Computed values

Ba₂Zr₃Ir₇Pt₂Al₅ (P4mm, no. 99) by DFT-r2SCAN => D_calc 11.23 g/cm³, ΔE vs. competing phases 54 meV/atom, cohesive energy Ec 6.23 eV per atom, electronic DOS g(EF) 0.40 per eV per atom
A15 Ti₃Ir (Pm-3n, no. 223) by DFT-r2SCAN => formation energy per atom -0.6 eV per atom
Hg₃As₄O₁₂I₂ (P-1, no. 2) by r2SCAN+rVV10 => atomic volume 16 Å3/atom
SrCaScGaO₅ (Cm, no. 8) by HSEsol => calculated bandgap energy 4.5 eV
Ni₃Sn (Pmmn, no. 59), (211) surface plane, spin-paired calculation by DFT-r2SCAN => work function φ 4.7 eV
CsNdNb2O7 (Pmc21) by DFT-PBEsol => shear modulus G 36 GPa, elastic modulus 92 GPa
ScV2O4 (R3m) by DFT-r2SCAN => atomic volume 11 Å3/atom
LiCaAs (P6₃mc, no. 186) by r2SCAN+rVV10 => atomic volume 20 Å3/atom
BiPtSe (P213) by DFT-r2SCAN => bulk elastic modulus 101 GPa
VFe₃B₄ (Pmmn, no. 59) by DFT-r2SCAN => bulk elastic modulus 253 GPa
luzonite-type InGa₃As₄ by r2SCAN+rVV10 => shear modulus G 41 GPa, elastic modulus 103 GPa
Hf₇Nb₂N₉ (Fm-3m, no. 225) by DFT-r2SCAN => D_calc 12.60 g/cm³, cohesive energy Ec 7.31 eV per atom, electronic DOS g(EF) 0.311 per eV per atom
Ti₃Al₆Ge (Cmmm, no. 65), (010) surface plane by DFT-PBEsol => specific surface energy 1.5 J m-2
GeS (germanium(II) sulfide) (P2₁/c, no. 14) by r2SCAN+rVV10 => D_calc 4.04 g/cm³, cohesive energy Ec 3.83 eV per atom; vs experiment: GeS (Pnma): cohesive energy = 715 kJ/mol, or 3.71 eV per atom (heats of formation); GeS (amorphous): density = 3.31 g/cm³ (red-brown form, specific gravity)
Ca₄Ga₄Al₂O₁₂(O₂) (Cm, no. 8) by DFT-HSE06 => atomic volume 15 Å3/atom
Rb₂Sc₆Se₆S₃ (P-31m, no. 162) by DFT-r2SCAN => D_calc 3.90 g/cm³, ΔE vs. competing phases 51 meV/atom, cohesive energy Ec 4.87 eV per atom, electronic DOS g(EF) 0.30 per eV per atom
Li₂GeSe₃ (Cmc2₁, no. 36) by r2SCAN+rVV10 => atomic volume 24 Å3/atom
TbCuAuAs₂ (P3m1, no. 156) by DFT-r2SCAN => D_calc 9.38 g/cm³, ΔE vs. competing phases 117 meV/atom, electronic DOS g(EF) 0.38 per eV per atom
LaReO4(CO3) (Pca21) by r2SCAN+rVV10 => D_calc 4.73 g/cm³, ΔE vs. competing phases -55 meV/atom, cohesive energy Ec 6.30 eV per atom
Ga₂SnBi₂ (I4/mmm, no. 139), (101) surface plane by r2SCAN+rVV10 (remark: perhaps lowered by a distortion) => specific surface energy 0.5 J m-2
TlIn₃Ge₄O₁₄ (R-3m, no. 166) by DFT-r2SCAN => atomic volume 11 Å3/atom
Pb₂Mn₅O₁₂ (P-1, no. 2) by r2SCAN+rVV10 => bulk elastic modulus 74 GPa
MoO₃ (molybdic anhydride) (Fdd2, no. 43) by DFT-HSE06 => calculated lowest direct bandgap 4.03 eV; vs experiment: MoO3 (orthorhombic alpha-MoO3, Pnma): smallest direct gap = 3.2 eV (nanostructure, diffuse reflectance spectroscopy)
Sm₂NiSiF₂ (P6₃/mmc, no. 194) by DFT-r2SCAN => D_calc 6.90 g/cm³, ΔE vs. competing phases 28 meV/atom, electronic DOS g(EF) 0.07 per eV per atom